First-principles data

r2SCAN+rVV10 predicts that AlIn2Mg3P3Se2S in Pmn21 has a net moment of 0.00 μB per atom.

DFT-r2SCAN gives Ir4YNa2Si4 in I4/mmm a net moment of 0.00 μB per atom.

r2SCAN+rVV10 gives molybdenum tetraboride in R-3m a net moment of 0.00 μB per atom.

r2SCAN+rVV10 gives SnPbGe2Te4 in R3m a net moment of 0.00 μB per atom.

DFT-r2SCAN predicts that V2MnO3 in C2/m has a net moment of 0.00 μB per atom.

r2SCAN+rVV10 gives AgTaMoS4 in Cmcm a net moment of 0.00 μB per atom.

DFT-r2SCAN gives IrPt3Si2 in P-4m2 a net moment of 0.00 μB per atom.

r2SCAN+rVV10 gives FeSb8B7F64 in Pm (remark: the magnetic order is undecided) a net moment of 0.04 μB per atom.

DFT-HSE06 gives AgCaBaIO6 in Cm a net moment of 0.00 μB per atom.

DFT-r2SCAN gives Be2Zn3Al5As5Te5 in P2221 a net moment of 0.00 μB per atom.

r2SCAN+rVV10 gives Rh3RuCs2Sb4 in Cm a net moment of 0.00 μB per atom.

DFT-r2SCAN predicts that Co3MnTaSc in R3m has a net moment of 0.91 μB per atom.

DFT-r2SCAN gives Ta24Tl3S16 in P-1 a net moment of 0.00 μB per atom.

DFT-r2SCAN gives disodium molybdate in Pnma a net moment of 0.00 μB per atom.

DFT-r2SCAN predicts that LiMnO4 in Cmcm has a net moment of 0.00 μB per atom.

r2SCAN+rVV10 gives InBe2Hg2CuTe6 in C2 a net moment of 0.00 μB per atom.

DFT-r2SCAN predicts that Na2Hf5Sn2B8 in P-3m1 has a net moment of 0.00 μB per atom.

r2SCAN+rVV10 gives GeSi4C5 in I-4 a net moment of 0.00 μB per atom.

DFT-r2SCAN gives Mg32Hf4BiN3 in P-3m1 a net moment of 0.00 μB per atom.

DFT-r2SCAN predicts that CdZnF4 in I41/a has a net moment of 0.00 μB per atom.

DFT-r2SCAN gives K3SbO in P1 a net moment of 0.00 μB per atom.

r2SCAN+rVV10 gives zircon-type lutetium vanadate in I41/amd a net moment of 0.00 μB per atom.

PBE0 gives PbSb2O6-type CaSb2O6 in P-31m a net moment of 0.00 μB per atom.

HSEsol predicts that Sr5O9As2 in P21 has a net moment of 0.00 μB per atom.

r2SCAN+rVV10 predicts that In2BeMg5Li2Te10 in P1 has a net moment of 0.00 μB per atom.

r2SCAN+U predicts that Sm2NiMnO6 in P21/c (remark: 4f moments left out) has a net moment of 0.50 μB per atom. In experiments on it, the saturation moment per atom is 0.556 μB (polycrystal, SQUID-VSM at 5 K).

r2SCAN+rVV10 gives GaIn3Pt4Nb4 in P-43m a net moment of 0.00 μB per atom.

DFT-r2SCAN predicts that Co7Ti4Si4 in P42/nmc has a net moment of 0.33 μB per atom.

DFT-HSE06 predicts that BeZnS2 in I-42d has a net moment of 0.00 μB per atom.

r2SCAN+U+rVV10 gives Cr9Si2O15(CH3)2(BO3) in P-1 a net moment of 0.00 μB per atom.

DFT-HSE06 gives TiMgN2 in Fd-3m a net moment of 0.00 μB per atom.

r2SCAN+rVV10 predicts that MoScAs22Te12Se24 in Pm has a net moment of 0.00 μB per atom.